DFT results

At the MS1 level, Zr2NiSi2 (Immm) (on the lattice of Zr2PdSi2) shows an electronic density of states near the Fermi level (within about 0.2 eV) of 0.749 states/eV per atom. At the Stillinger-Weber (force field) level, monoclinic Zn₄S₃Te (No. 6) shows a compression modulus of 86 GPa. At the r2SCAN+D3(BJ) level, trigonal Ga₇AlTe₂Se₆ (No. 156) (uniaxially strained by -2% along [11̄00]) shows a reciprocal of the direction-averaged inverse hole effective mass of 0.288 mₑ, a strain energy of 2.996 meV/atom and a σ (uniaxial, tension positive) of -1.849 GPa. According to DFT-r2SCAN, monoclinic Mg₂Cd₃ZnO₆ (No. 10) (uniaxially strained by -1% along [010]) has a strain energy of 0.730 meV/atom and a σ (uniaxial, tension positive) of -1.824 GPa. At the DFT-HSE06 level, tetragonal V₆MoRu (No. 123) shows a calculated VBM–CBM gap of 0.00 eV. According to BEEF-vdW, orthorhombic Ti₃WCN₂ (No. 44) has a calculated VBM–CBM gap of 0.00 eV. According to DFT-PBEsol, CuAlF4 (P-43m) (at 6 GPa) has a cell volume per atom of 12.5 Å³/atom. According to DFT-r2SCAN, orthorhombic Sb₂GaP₂As (No. 71) (10 GPa) has a cell volume per atom of 19.0 Å³/atom. According to SevenNet-0 (machine-learned potential), hexagonal NdRh₆Ge₄ (No. 187) has a lowest q = 0 optical phonon frequency ν_opt (minus sign if imaginary) of 71.92 1/cm. At the AM05 level, tetragonal Rb₂SnBr₂I₂ (No. 139) (with the lattice vectors of Rb₂GeBr₂I₂) shows a reciprocal of the direction-averaged inverse hole effective mass of 0.067 mₑ. At the PET-OMat-S (machine-learned potential) level, trigonal ScCu₃P₂ (No. 164) shows a lowest q = 0 optical phonon frequency ν_opt (minus sign if imaginary) of 83.32 1/cm. At the MACE-MPA-0 (machine-learned potential) level, tetragonal Pb₂BiTaO₆ (No. 123) (remark: without LO-TO splitting) shows a top zone-centre optical mode of 759 1/cm. According to GLLB-SC, CdI2-type hafnium diselenide (uniaxially strained by +1.5% along [0001]) has a reciprocal of the direction-averaged inverse hole effective mass of 0.297 mₑ. According to DFT-PBEsol, orthorhombic W₃B₄ (No. 71) has a cell volume per atom of 9.6 Å³/atom. According to DFT-r2SCAN, trigonal MoReS₃Se (No. 156) (6 GPa) has a total magnetic moment per atom of 0.11 μB/atom. According to DFT-PBEsol, orthorhombic CoNi₇B₄ (No. 38) has a cell volume per atom of 8.5 Å³/atom. At the DFT-r2SCAN level, tetragonal TaRhCo₂ (No. 123) ((100) biaxial strain, ε = -1%) shows a unit cell dimension c of 3.635 angstrom, a density ρ of 13.29 g/cm³, a ⟨dNN⟩ of 2.587 angstrom, a shortest bond length from Co to its first coordination sphere of 2.587 angstrom, a longest Co bond length in the first coordination shell of 2.628 angstrom and an out-of-plane strain ε⊥ for the (100) orientation of 0.935 %. At the mBJ level, hexagonal CaPdO₃ (No. 194) shows an electron band mass of 1.28 mₑ. According to DFT-r2SCAN, trigonal CaAg₂Se₂ (No. 164) has an electron band mass of 0.14 mₑ. At the DFT-PBEsol level, tetragonal NbPt₃ (No. 139) shows a cell volume per atom of 15.4 Å³/atom. When NbPt3 (P21/m) is measured, the volume is 15.35 Å³/atom (diffraction). At the DFT (LDA) level, orthorhombic NiCo₃B₂ (No. 42) shows a calculated VBM–CBM gap of 0.00 eV. At the DFT-PBEsol level, TiW2CrN4 (P3m1) shows an electronic density of states near the Fermi level (within about 0.4 eV) of 0.509 states/eV per atom. At the DFT-PBEsol level, tetragonal TaAsSe (No. 129) shows a calculated VBM–CBM gap of 0.00 eV. At the PET-OMat-S (machine-learned potential) level, Au3Bi (I4/mmm) shows a ΔEf of 0.04 eV atom⁻¹.